DFT results

cadmium silicon diphosphide (#122); PET-OMAD-S (machine-learned potential); shear modulus (Hill average): 37.85 GPa; Young's modulus (Hill average): 98.29 GPa; elastic constant C11: 120.5 GPa; elastic constant C12: 64.46 GPa; elastic constant C13: 64.90 GPa; elastic constant C33: 104.5 GPa
hexagonal chromium disilicide; PET-OMAD-S (machine-learned potential); shear modulus (Hill average): 142.2 GPa; Young's modulus (Hill average): 345.4 GPa; elastic constant C11: 402.5 GPa; elastic constant C12: 70.01 GPa; elastic constant C13: 121.5 GPa; elastic constant C33: 383.9 GPa; vs lab value: shear modulus 147 GPa, Young's modulus 347 GPa, C11 372.2 GPa (single crystal), C12 45.3 GPa (single crystal), C13 82.6 GPa (single crystal), C33 385.2 GPa (single crystal)
Na2HfSeO6 (#148); MACE-MPA-0 (machine-learned potential); shear modulus (Hill average): 60.80 GPa; Young's modulus (Hill average): 159.4 GPa; elastic constant C11: 257.4 GPa; elastic constant C12: 94.46 GPa; elastic constant C13: 85.20 GPa; elastic constant C33: 223.7 GPa
NbW4 (#87); MACE-MPA-0 (machine-learned potential); shear modulus (Hill average): 130.1 GPa; Young's modulus (Hill average): 345.2 GPa; elastic constant C11: 515.7 GPa; elastic constant C12: 256.4 GPa; elastic constant C13: 220.3 GPa; elastic constant C33: 557.2 GPa
ScRhS (#216); PBEsol; shear modulus (Hill average): 36.33 GPa; Young's modulus (Hill average): 100.0 GPa; elastic constant C11: 169.5 GPa; elastic constant C12: 118.0 GPa; elastic constant C44: 45.78 GPa; Poisson's ratio (Hill average): 0.377
In7PAs4Sb2 (#160); PBEsol; shear modulus (Hill average): 23.37 GPa; Young's modulus (Hill average): 60.97 GPa; elastic constant C11: 86.56 GPa; elastic constant C12: 37.64 GPa; elastic constant C13: 30.75 GPa; elastic constant C33: 96.24 GPa
CoNiCuAl3 (#156); SevenNet-0 (machine-learned potential); shear modulus (Hill average): 28.10 GPa; Young's modulus (Hill average): 79.43 GPa; elastic constant C11: 206.8 GPa; elastic constant C12: 131.1 GPa; elastic constant C13: 115.3 GPa; elastic constant C33: 235.4 GPa
Cs2K2OI2 (#139); PBEsol; shear modulus (Hill average): 5.03 GPa; Young's modulus (Hill average): 13.26 GPa; elastic constant C11: 26.67 GPa; elastic constant C12: 11.30 GPa; elastic constant C13: 4.16 GPa; elastic constant C33: 20.05 GPa
Sr2AgAl (#225); MACE-MPA-0 (machine-learned potential); shear modulus (Hill average): 17.60 GPa; Young's modulus (Hill average): 43.16 GPa; elastic constant C11: 41.36 GPa; elastic constant C12: 18.77 GPa; elastic constant C44: 23.68 GPa; Poisson's ratio (Hill average): 0.227
Sc4RuAg3 (P4/mmm); PET-OMat-S (machine-learned potential); shear modulus (Hill average): 35.75 GPa; Young's modulus (Hill average): 94.65 GPa; elastic constant C11: 136.2 GPa; elastic constant C12: 67.53 GPa; elastic constant C13: 71.78 GPa; elastic constant C33: 112.7 GPa
Mg5NiO6 (#12); PET-OMat-S (machine-learned potential); shear modulus (Hill average): 110.5 GPa; Young's modulus (Hill average): 269.1 GPa; Poisson's ratio (Hill average): 0.218; longitudinal speed of sound in a polycrystal: 8.758 km/s; transverse speed of sound in a polycrystal: 5.262 km/s; elastic Debye temperature: 815.9 K
HfSnGe2O8 (Cmmm); PET-OMAD-S (machine-learned potential); shear modulus (Hill average): 106.1 GPa; Young's modulus (Hill average): 273.1 GPa; Poisson's ratio (Hill average): 0.287; longitudinal speed of sound in a polycrystal: 6.988 km/s; transverse speed of sound in a polycrystal: 3.820 km/s; elastic Debye temperature: 572.8 K
K2Ca2SbAs (#99); MACE-MPA-0+D3(BJ) (machine-learned potential); shear modulus (Hill average): 12.41 GPa; Young's modulus (Hill average): 32.24 GPa; elastic constant C11: 52.90 GPa; elastic constant C12: 12.31 GPa; elastic constant C13: 18.17 GPa; elastic constant C33: 38.79 GPa
ZrTa7 (#123); EAM (force field); shear modulus (Hill average): 65.38 GPa; Young's modulus (Hill average): 175.4 GPa; elastic constant C11: 283.6 GPa; elastic constant C12: 123.4 GPa; elastic constant C13: 151.2 GPa; elastic constant C33: 242.6 GPa
SrBeSbH (#156); PET-MAD-S 1.6 (machine-learned potential); shear modulus (Hill average): 36.65 GPa; Young's modulus (Hill average): 87.66 GPa; elastic constant C11: 112.1 GPa; elastic constant C12: 21.09 GPa; elastic constant C13: 25.10 GPa; elastic constant C33: 72.68 GPa
lithium indium sulfide (#164); SevenNet-0 (machine-learned potential); shear modulus (Hill average): 15.25 GPa; Young's modulus (Hill average): 40.66 GPa; elastic constant C11: 89.55 GPa; elastic constant C12: 44.80 GPa; elastic constant C13: 11.35 GPa; elastic constant C33: 65.93 GPa
chalcopyrite copper gallium selenide, pressurized to 0.5 GPa; PET-OMAD-S (machine-learned potential); shear modulus (Hill average): 27.29 GPa; Young's modulus (Hill average): 72.39 GPa; elastic constant C11: 91.23 GPa; elastic constant C12: 58.83 GPa; elastic constant C13: 58.59 GPa; elastic constant C33: 90.52 GPa
MnFeGa (#107); PET-OMat-S (machine-learned potential); shear modulus (Hill average): 48.22 GPa; Young's modulus (Hill average): 126.1 GPa; elastic constant C11: 126.2 GPa; elastic constant C12: 93.63 GPa; elastic constant C13: 95.10 GPa; elastic constant C33: 172.7 GPa
MnCoNiIn (F-43m); PET-OMat-S (machine-learned potential); shear modulus (Hill average): 59.47 GPa; Young's modulus (Hill average): 156.8 GPa; elastic constant C11: 182.8 GPa; elastic constant C12: 124.0 GPa; elastic constant C44: 94.98 GPa; Poisson's ratio (Hill average): 0.318
BaLi2AlS4 (#23); PET-OMAD-S (machine-learned potential); shear modulus (Hill average): 12.59 GPa; Young's modulus (Hill average): 34.35 GPa; Poisson's ratio (Hill average): 0.364; longitudinal speed of sound in a polycrystal: 4.482 km/s; transverse speed of sound in a polycrystal: 2.073 km/s; elastic Debye temperature: 249.2 K
Mo4RuAlN2 (P-6m2); PET-MAD-S 1.6 (machine-learned potential); shear modulus (Hill average): 97.76 GPa; Young's modulus (Hill average): 257.4 GPa; elastic constant C11: 374.0 GPa; elastic constant C12: 144.1 GPa; elastic constant C13: 150.4 GPa; elastic constant C33: 477.8 GPa
YScCdAg (#216); PET-OMat-S (machine-learned potential); shear modulus (Hill average): 25.81 GPa; Young's modulus (Hill average): 68.35 GPa; elastic constant C11: 87.13 GPa; elastic constant C12: 53.60 GPa; elastic constant C44: 34.47 GPa; Poisson's ratio (Hill average): 0.324
Au2AgIn (#123); PET-MAD-S 1.6 (machine-learned potential); shear modulus (Hill average): 11.83 GPa; Young's modulus (Hill average): 33.90 GPa; elastic constant C11: 85.21 GPa; elastic constant C12: 80.17 GPa; elastic constant C13: 77.87 GPa; elastic constant C33: 133.2 GPa
Rb2CdZnP2 (P-6m2); PBEsol; shear modulus (Hill average): 22.89 GPa; Young's modulus (Hill average): 56.52 GPa; elastic constant C11: 97.83 GPa; elastic constant C12: 35.64 GPa; elastic constant C13: 10.31 GPa; elastic constant C33: 45.11 GPa
calcium tungsten oxide (#13); r²SCAN; shear modulus (Hill average): 36.80 GPa; Young's modulus (Hill average): 96.34 GPa; Poisson's ratio (Hill average): 0.309; longitudinal speed of sound in a polycrystal: 4.634 km/s; transverse speed of sound in a polycrystal: 2.437 km/s; vs lab value: CaWO4 (I41/a): Young's modulus 96 GPa, Poisson's ratio 0.29; CaWO4 (tetragonal, I41/a): shear modulus 37.18 GPa (295 K, Hill average of measured adiabatic single-crystal elastic constants), longitudinal speed of sound 4.616 km/s (293 K, Hill average of measured adiabatic single-crystal elastic constants), transverse speed of sound 2.472 km/s (293 K, Hill average of measured adiabatic single-crystal elastic constants)
RbKSb2F8 (#5); PET-MAD-S 1.6 (machine-learned potential); shear modulus (Hill average): 9.15 GPa; Young's modulus (Hill average): 23.98 GPa; Poisson's ratio (Hill average): 0.311; longitudinal speed of sound in a polycrystal: 2.929 km/s; transverse speed of sound in a polycrystal: 1.535 km/s; elastic Debye temperature: 193.1 K
Ba2ZrSnO6 (#87); PET-OMAD-S (machine-learned potential); shear modulus (Hill average): 89.81 GPa; Young's modulus (Hill average): 225.0 GPa; elastic constant C11: 269.0 GPa; elastic constant C12: 98.93 GPa; elastic constant C13: 86.65 GPa; elastic constant C33: 282.1 GPa
Ge2AlTaO6 (#166); MACE-MPA-0 (machine-learned potential); shear modulus (Hill average): 69.00 GPa; Young's modulus (Hill average): 177.4 GPa; Poisson's ratio (Hill average): 0.286; longitudinal speed of sound in a polycrystal: 6.159 km/s; transverse speed of sound in a polycrystal: 3.373 km/s; elastic Debye temperature: 485.1 K
MgZn3S3Te (#38); PET-MAD-S 1.6 (machine-learned potential); shear modulus (Hill average): 27.14 GPa; Young's modulus (Hill average): 71.08 GPa; highest zone-centre vibration of the computed cell: 328.0 cm⁻¹; Poisson's ratio (Hill average): 0.310; longitudinal speed of sound in a polycrystal: 4.902 km/s; transverse speed of sound in a polycrystal: 2.574 km/s
Ag2HgGeTe4 (I-42m); MACE-MPA-0 (machine-learned potential); shear modulus (Hill average): 11.00 GPa; Young's modulus (Hill average): 29.77 GPa; elastic constant C11: 43.89 GPa; elastic constant C12: 28.69 GPa; elastic constant C13: 29.37 GPa; elastic constant C33: 40.91 GPa
Fe2Co3Ni (#12); PET-OMat-S (machine-learned potential); shear modulus (Hill average): 61.61 GPa; Young's modulus (Hill average): 166.0 GPa; Poisson's ratio (Hill average): 0.347; longitudinal speed of sound in a polycrystal: 5.529 km/s; transverse speed of sound in a polycrystal: 2.674 km/s; elastic Debye temperature: 400.5 K
ZrTiRuN3 (#149); PET-OMat-S (machine-learned potential); shear modulus (Hill average): 112.0 GPa; Young's modulus (Hill average): 292.5 GPa; elastic constant C11: 347.8 GPa; elastic constant C12: 152.6 GPa; elastic constant C13: 201.5 GPa; elastic constant C33: 506.0 GPa